| compound | symmetry | system | method | remark | result | lab value |
|---|---|---|---|---|---|---|
| Cr4CoNiB4 | Pmmm | +1% biaxial strain in the (100) plane | MACE-MPA-0 (machine-learned potential) | - | E_strain 2.500 meV atom⁻¹; average in-plane stress (tensile positive) 4.495 GPa | - |
| InAl2P2Sb | Cm | - | r2SCAN | doubtful | electron effective mass m* 0.35 m₀ | - |
| Br1 Cl3 Cs3 Cu2 I1 | I-4m2 | - | SCAN+rVV10 | doubtful: it includes the strain energy of another functional's geometry | formation energy -1.5 eV/atom | - |
| Ba4 Br10 Sn1 | I4/m | - | HSE06 | - | ρ 4.383 g/cm3; average nearest-neighbor distance 3.250 Å; length of lattice vector a 12.06 Å; lattice constant c 7.637 Å; average Br-site bond length (first coordination sphere) 3.579 Å | - |
| Ti2NbSn | P42/mmc | - | TM | - | DOS near E_F (about ±0.4 eV) 1.374 states/eV per atom; spin polarization ratio near the Fermi energy 0.14 %; largest local spin magnetic moment μ_spin 0.237 μ_B | - |
| manganese monogermanide | P2_13 | magnetic configuration: parallel | r2SCAN | - | net magnetization 1.2 μB per atom | MnGe (cubic B20 (FeSi type), P213): saturation moment per atom 1 μB (ceramic, high-field magnetisation) |
| Al2 Co5 Ti3 | P4/mmm | (001) biaxial strain, ε = +1.2% | PET-OMat-S (machine-learned potential) | - | volume 13 Å³/atom | - |
| Hf3 Nb1 Se7 Te1 | P3m1 | - | PBEsol+DMFT | - | maximum dynamically screened moment of a d shell in the paramagnetic state 0.270 μ_B; largest instantaneous d-electron local moment 1.759 μ_B; mass enhancement m*/m 1.170 | - |
| Fe6 Ni1 Pt1 | P4/mmm | P4/mmm atomic arrangement with 33% mixed pairs | PBEsol+SOC | doubtful: the cells may differ in a second way, such as a distortion that only some of them made, so their differences needn't come from the stated change | total energy with respect to the Fm-3m-ordered phase -15.23 meV atom⁻¹ | - |
| Cu3 Rh2 | R-3m | - | HSE06 | - | bulk elastic modulus 179 GPa | - |
| ordered VS0.8Se1.2 | P3m1 | uniaxial [1-100] strain of -2.4% | r²SCAN+D3(BJ) | - | DOS near E_F (about ±0.4 eV) 0.620 states/eV per atom; E_strain 5.281 meV atom⁻¹; axial stress under uniaxial loading (tensile positive) -3.858 GPa | - |
| C3H9In | P4_2/n | - | r²SCAN+D3(BJ) | - | volume 10 Å³/atom | volume 10.27 Å³/atom (100 K, diffraction) |